{"formula": "In2Pd7Sr3", "sg": "#166", "case": "sodium at the strontium position (NaSr) (20-fold site), 1 in 12", "xc": "r2SCAN+SOC", "remark": "doubtful: it includes the strain energy of another functional's geometry", "substitution energy [eV]": 0.70}
{"formula": "Cd2GeSiP4", "sg": "I-4", "xc": "GGA-PBEsol", "electron effective mass [electron masses]": 0.24}
{"formula": "Al2CS", "sg": "#122", "case": "(110)-oriented surface, 8.9 Å film", "xc": "r2SCAN+D3(BJ)", "ionization energy [eV]": 5.19}
{"formula": "NiSe6F2", "sg": "C2/m", "xc": "rev-vdW-DF2", "hole mass (harmonic mean over directions) [m_e]": 0.717}
{"formula": "SnCd6O8", "sg": "#225", "case": "neutral oxygen interstitial (O_i), 30-atom cell", "xc": "HSE", "calculated widest gap near the Fermi level [eV]": 1.300, "calculated gap between filled and empty levels [eV]": 1.300, "net spin moment of the cell [μB]": 0.000, "largest spin moment on one atom [μB]": 0.000}
{"formula": "SnGe7", "sg": "Pm", "case": "P substituting for Ge (site 14 of 14), 3.57% P", "xc": "r²SCAN", "density of states within about 0.4 eV of the Fermi level [states/eV per atom]": 0.134}
{"formula": "Ag4InBi", "sg": "F-43m", "case": "Al substituting for In, 1 in 4", "xc": "MS0", "substitution energy [eV]": 0.37}
{"formula": "ordered Cd2Sn2.5Ge0.5O8", "sg": "#2", "case": "neutral tin interstitial (Sn_i), 26-atom cell, from the pure elements", "xc": "HSE", "formation energy [eV]": 1.12}
{"formula": "Ag3PdLa4", "sg": "#123", "xc": "r²SCAN", "lattice constant a [Å]": 3.778, "lattice constant c [Å]": 15.14, "density [g/cm³]": 7.576, "mean distance to the nearest neighbour [Å]": 3.248, "shortest distance between two atoms [Å]": 3.188}
{"formula": "SrGe", "case": "(001) thin film, about 10 Å thick, with Ca for the outermost Sr", "xc": "HSE", "calculated band gap [eV]": 0.00}
{"formula": "alpha-cristobalite SiO2", "case": "(001)-oriented surface, 10.6 Å film", "xc": "GGA-PBEsol", "ionization energy [eV]": 8.08, "expt.": "SiO2 (amorphous): ionisation energy = 9.4 eV"}
{"formula": "As4Te3S3", "sg": "Cm", "xc": "r2SCAN+D3(BJ)", "volume [Å³ per atom]": 25.3}
{"formula": "LiLaSn2", "sg": "Cmcm", "case": "(100) surface, 11.3 Å film", "xc": "r²SCAN", "mean distance to the nearest neighbour [Å]": 2.841, "distance between the film's outermost nuclei [Å]": 10.39, "shortest distance between two atoms [Å]": 2.578}
{"formula": "AuPdSb2", "case": "(10-10) thin film, about 15 Å thick, with Bi for the outermost Sb", "xc": "optB86b-vdW", "work function [eV]": 4.24}
{"formula": "InGeS3", "case": "cadmium at the indium position (CdIn) in a sheet, 1 in 8", "xc": "r2SCAN+D3(BJ)-ATM", "substitution energy [eV]": 1.37}
{"formula": "GaNiMgSr", "sg": "#160", "case": "(11-20)-oriented surface, 4.2 Å film", "xc": "HSE", "work function [eV]": 3.19}
{"formula": "AuBa2Se", "sg": "#59", "case": "(010)-oriented surface, 13.1 Å film", "xc": "HSEsol", "density of states within about 0.2 eV of the Fermi level [states/eV per atom]": 0.570}
{"formula": "Al4N2PAs", "sg": "#156", "case": "selenium at the arsenic position (SeAs), 1 in 4", "xc": "r2SCAN+SOC", "density of states within about 0.4 eV of the Fermi level [states/eV per atom]": 0.126}
{"formula": "MnGaGe", "sg": "P4/nmm", "case": "Ti substituting for Ga, 1 in 8", "xc": "GGA-PBEsol", "substitution energy [eV]": -0.81}
{"formula": "MoTaTe4", "case": "antimony at the tellurium position (SbTe) (site 2 of 4) in a sheet, 1 in 24", "xc": "GGA-PBEsol", "substitution energy [eV]": 0.97}
{"formula": "CdV2Br6", "case": "hafnium at the vanadium position (Hf_V) in a sheet, 1 in 10", "xc": "r²SCAN", "remark": "doubtful", "net spin moment of the cell [μB]": 25, "largest spin moment on one atom [μB]": 2.712}
{"formula": "foordite Nb2SnO6", "xc": "r²SCAN", "calculated widest gap near the Fermi level [eV]": 1.929, "calculated gap between filled and empty levels [eV]": 1.929, "expt.": "optical gap = 2.33 eV (roughly, with about 2.45 eV in most powders from a flux, at an unstated temperature, by diffuse reflectance)"}
{"formula": "SnZr4S8", "sg": "#166", "case": "neutral sulfur interstitial (S_i), 26-atom cell, from the pure elements", "xc": "DFT-LDA", "remark": "doubtful: it includes the strain energy of another functional's geometry", "formation energy [eV]": 0.24}
{"formula": "HfScN", "sg": "#156", "case": "(11-20)-oriented surface, 8.0 Å film", "xc": "rMS-RPBEl", "calculated band gap [eV]": 0.00}